First-principles data

Compound	Space group	experiment	Functional	Volume [Å³/atom]
rhombohedral CoRh₃Ru₃	#160	-	r²SCAN	13
orthorhombic BiSr₂RbO₅	#71	-	HSE06	17
tetragonal W₇Ta	#115	-	SG4	16
cubic Ni₅PdSe₈	#216	-	r²SCAN	18
tetragonal Na₂BeSiSe₄	#82	-	PET-OMat-S (machine-learned potential)	24
Ca3Cd4	Immm	-	PBEsol	27
stannite InZn₂CuS₄	-	-	r²SCAN	20
rhombohedral AuNaBr₂	#166	-	r²SCAN	32
orthorhombic Zr₈C₅N	#71	-	r²SCAN	15
orthorhombic AlRu₄Ge₅	#38	-	r²SCAN	14
wolframite-type MgWO4	P2/c	volume 11.00 Å³/atom (diffraction)	PET-OMat-S+D3(BJ) (machine-learned potential)	11
orthorhombic CrV₁₁	#65	-	r²SCAN+rVV10	13
orthorhombic AlCdZn₂Pt₄	#38	-	PBEsol	15
monoclinic Al₅Co₂Rh₂Ru	#8	-	PET-OMat-S (machine-learned potential)	13
Ba2Sn3O8	C2/m	-	LAK	17
monoclinic Al₄In₄Se₇S	#6	-	r²SCAN+rVV10	27
cubic NbO	#221	volume 12.44 Å³/atom (diffraction)	PBEsol	12
tetragonal ZnCa₂N₂	#139	volume 16.26 Å³/atom (diffraction)	PET-OMAD-S (machine-learned potential)	16
orthorhombic BiCaLi	#62	-	HSE06	26
orthorhombic GeSSe	#49	-	LDA	25
hexagonal MoWGe₂	#187	-	PBEsol	16
rhombohedral Y₂CBr₂	#166	-	rVV10	24
rhombohedral Ru	#166	Ru (P63/mmc): volume 13.55 Å³/atom (diffraction)	PBEsol	13
rhombohedral Sb	-	volume 29.96 Å³/atom (4 K, diffraction)	r²SCAN	32